DFT results

Within WC, monoclinic ordered Cd0.25Zn0.75Se0.75Te0.25 in No. 8 is found to have a heat of formation of -0.47 eV atom⁻¹.
tetragonal intermetallic MgPd5Al4 in No. 123 was studied in PBEsol, where its bulk resistivity at room temperature equals 8.5 μΩ-cm.
Within SevenNet-l3i5 (machine-learned potential), tetragonal Ti3NbMoGe3 (titanium niobium molybdenum germanide) in No. 99 (remark: doubtful: it relaxed to a cell whose proportions differ from the given one's by over 8%) is found to have a mean atomic volume of 16.3 Å^3/atom.
EuAgSF in P4/nmm was studied in HSE06, where its lowest optical phonon frequency at Γ (imaginary shown as negative) equals 38.46 cm-1.
Within r2SCAN, trigonal ordered Cd0.5Zn0.5Se0.25Te0.75 in No. 156 is found to have a lowest optical phonon frequency at Γ (imaginary shown as negative) of 24.20 cm-1, a κ_l,avg (300 K) of 2.373 W/m-K, an in-plane (⊥ c) lattice thermal conductivity at 300 K of 2.429 W/m-K, a phonon thermal conductivity along the c-axis at 300 K of 2.262 W/m-K and an average κ_L at 300 K (isotopically pure) of 2.398 W/m-K.
tetragonal gadolinium fluorosulfide in No. 129 was studied in PBEsol+U, where its magnetization M equals 2.33 μB per atom.
Ba2Y2O5 in Ima2 was studied in PBEsol (remark: doubtful), where its m_h* (harmonic average over directions) equals 0.880 mₑ.
B19 TiAu martensite was studied in TPSS, where its electronic density of states near the Fermi level (within about 0.2 eV) equals 0.835 states/eV per atom, its Fermi velocity averaged over the Fermi surface equals 3.162 10⁵ m/s, its near-E_F spin polarization equals 23.35 % and its maximum atom-resolved spin moment equals 0.754 Bohr magnetons. When it is measured, the ordered moment is 0.15 μB (for Ti, at 2 K, by neutron diffraction, on a polycrystal).
Within GFN1-xTB (tight binding), In2GaAlN4 in P-42m (-3% biaxial strain in the (001) plane) is found to have a strain energy of 9.412 meV per atom and a mean in-plane stress (negative in compression) of -3.554 GPa.
Within PET-OMat-S (machine-learned potential), monoclinic GaAlNP in No. 9 is found to have a bulk modulus of 115 GPa.
rhombohedral CrGeSTe in No. 166 was studied in PBEsol (remark: without LO-TO splitting), where its highest Γ-point phonon frequency equals 217 cm-1.
monoclinic ordered Al0.25Ga0.75Sb0.75As0.25 in No. 6 was studied in SevenNet-l3i5 (machine-learned potential), where its Hill-averaged shear modulus G_H equals 19.53 GPa, its modulus of elasticity (Hill average) equals 50.64 GPa, its maximum zone-centre phonon frequency ω_max of the modelled cell equals 291.4 cm-1, its ν_VRH equals 0.296, its calculated Vickers hardness (empirical relation) equals 2.949 GPa and its longitudinal sound velocity v_l (polycrystalline) equals 3.687 km s⁻¹.
orthorhombic LiNO2 in No. 38 was studied in r2SCAN, where its heat of formation equals -0.87 eV atom⁻¹. In the lab, LiNO2 (phase not stated) shows a formation enthalpy of -372.4 kJ/mol (298 K).
Within MS1, tetragonal RbK2H2F in No. 139 (+1.5% biaxial strain in the (001) plane) is found to have a strain energy of 1.067 meV per atom and a mean in-plane stress (negative in compression) of 0.598 GPa.
trigonal TiMo2Si2C5 in No. 156 was studied in PBEsol, where its mean atomic volume equals 11.7 Å^3/atom.
Within BEEF-vdW, NiSi in Pmmn is found to have a mean atomic volume of 11.7 Å^3/atom. In experiments on NiSi (Pnma), the volume is 12.10 Å³/atom (diffraction).
HfZn5 in Cmmm was studied in PBEsol (remark: without LO-TO splitting), where its highest Γ-point phonon frequency equals 200 cm-1.
Within MACE-MPA-0 (machine-learned potential), triclinic Mn2WCo3Pt3Ni3 in No. 2 is found to have a mean atomic volume of 13.0 Å^3/atom.
Within SevenNet-l3i5 (machine-learned potential), La2PdGa in Amm2 (remark: doubtful: it relaxed to a cell whose proportions differ from the given one's by over 8%) is found to have a bulk modulus of 52 GPa.
vacancy-ordered double perovskite rubidium hexachlorostannate (+1% uniaxial strain along [001]) was studied in r2SCAN (remark: without LO-TO splitting), where its highest Γ-point phonon frequency equals 308 cm-1. Experiment gives Rb2SnCl6 (Fm-3m) a highest zone-centre phonon of 318 cm⁻¹ (at room temperature, by Raman spectroscopy, on small crystals).
Within PBEsol, Gd3MoO6 in R-3 (remark: doubtful) is found to have a heat of formation of -3.02 eV atom⁻¹.
orthorhombic Al3As2Sb in No. 36 was studied in r2SCAN, where its m_h* (harmonic average over directions) equals 0.306 mₑ.
hexagonal lithium bismuthide in No. 194 (on the lattice of Li3Sb) was studied in GAM, where its theoretical bandgap energy equals 0.00 eV. Experimentally, unstrained Li3Bi (Fm-3m) has a band gap of 0.7 eV (thermal gap).
Within PET-OMat-S (machine-learned potential), rhombohedral Sc2Cu2C (scandium copper carbide) in No. 166 is found to have a lowest optical phonon frequency at Γ (imaginary shown as negative) of 82.82 cm-1.
orthorhombic intermetallic Pt2Pd2Mg in No. 71 was studied in HSE12, where its mean atomic volume equals 15.2 Å^3/atom.
tetragonal intermetallic LaNiBi2 in No. 129 was studied in rev-vdW-DF2, where its electronic density of states near the Fermi level (within about 0.2 eV) equals 0.716 states/eV per atom.
2H delafossite silver aluminate (-0.75% biaxial strain in the (11-20) plane) was studied in r2SCAN (remark: without LO-TO splitting), where its highest Γ-point phonon frequency equals 818 cm-1. Measurements on unstrained AgAlO2 (3-layer polytype, R-3m) find a highest zone-centre phonon of 711 cm⁻¹ (powder, Raman).
Within r2SCAN, trigonal ordered Si0.5Ge0.25Sn0.25 in No. 156 (at 0.5 GPa) is found to have an electronic density of states near the Fermi level (within about 0.2 eV) of 0.076 states/eV per atom.
Within r2SCAN, ScPd4AlGa2 in P4/mmm is found to have a calculated density of 8.740 g/cm3, an avg. NN distance r_NN of 2.672 Å and a mean distance between the aluminum site and the 8 closest atoms of 2.644 Å.
Within PBEsol, tetragonal intermetallic HfZr2Pd in No. 123 (remark: doubtful) is found to have a Fermi velocity averaged over the Fermi surface of 3.332 10⁵ m/s.
Within BEEF-vdW, monoclinic silver indium telluride in No. 12 is found to have an electronic density of states near the Fermi level (within about 0.4 eV) of 0.528 states/eV per atom.
Within LDA, monoclinic BaSrAg2Se3 (barium strontium silver selenide) in No. 8 (remark: doubtful: it includes the strain energy of another functional's geometry) is found to have a heat of formation of -1.17 eV atom⁻¹.